Simulation summary

orthorhombic TiAu5 (No. 65) by BLYP => magnetic moment per atom 0.14 Bohr magnetons per atom
tetragonal ScCoSi (No. 129) by r²SCAN (remark: without LO-TO splitting) => highest optical phonon frequency at Γ 393 cm-1
Nb2Se (P4/nmm) by rVV10 => V/N 19.8 Å³/atom; vs measured: Nb2Se (C2/m): volume = 18.51 Å³/atom (diffraction)
CsCl-type CoSi, +6.75% shear deformation between [001] and [110] by HSE06 => average DOS within approximately ±0.2 eV of the Fermi level 0.119 states/eV per atom, degree of spin polarisation around EF 46.85 %, maximum atom-resolved spin moment 1.102 Bohr magnetons, ΔE vs. the undeformed cell 12.41 meV/atom, shearing stress 5.338 GPa
orthorhombic GaAl5As6 (No. 25) by r²SCAN => a 4.016 Å, b lattice parameter 12.05 Å, unit-cell parameter c 5.668 Å, calculated density 3.962 g/cm3, avg. NN distance rNN 2.457 Å
rhombohedral BaCuZn2 (No. 166) by r²SCAN => basal-plane ρλ 10.41 10⁻¹⁶ Ω m², ρλ along the c-axis 26.03 10⁻¹⁶ Ω m²
hexagonal GaBNAs (No. 187), biaxially strained by +1% in the (0001) plane by B3PW91 => computed Eg^dir 1.081 eV
tetragonal Cs3AgBr2 (No. 139) by PBEsol => bulk modulus 10 GPa
tetragonal Rb2ZnO2 (No. 139) by LDA => formation enthalpy -1.49 eV atom⁻¹
monoclinic In4GaN5 (No. 12) by LDA (remark: doubtful: it includes the strain energy of another functional's geometry) => formation enthalpy -0.22 eV atom⁻¹
Sc2GeSe (R-3m), +3.38% shear strain between [0001] and [1-100] by r²SCAN+D3(BJ)+SOC => average DOS within approximately ±0.2 eV of the Fermi level 0.164 states/eV per atom, mean Fermi velocity ⟨vF⟩ 5.654 10⁵ m/s, ΔE vs. the undeformed cell 5.065 meV/atom, shearing stress 2.388 GPa
Ti4IrRh3Sb4 (P-43m) by GW (G₀W₀@r²SCAN) => computed band-gap energy 1.24 eV
tetragonal LaNiSi (No. 109) by r²SCAN => frequency of the lowest Γ-point optical mode (negative values denote imaginary frequencies) 65.68 cm-1
ilmenite-type ZnSnO3 (No. 148), biaxially strained by +3% in the (0001) plane by rigid-ion Morse (force field) => ΔE vs. the undeformed cell 20.93 meV/atom, average in-plane stress (tensile positive) 9.566 GPa
monoclinic Hg3Zn3Se4Te2 (No. 8) by PBEsol => shear modulus (VRH average) 18.35 GPa, Hill Young's modulus EH 49.24 GPa, Poisson's ratio (Hill) 0.342, polycrystalline P-wave velocity 3.320 km s⁻¹, polycrystalline shear wave velocity 1.627 km s⁻¹, θD from elastic constants 180.6 K
orthorhombic RuPt5 (No. 65) by MACE-MPA-0 (machine-learned potential) (remark: without LO-TO splitting) => highest optical phonon frequency at Γ 178 cm-1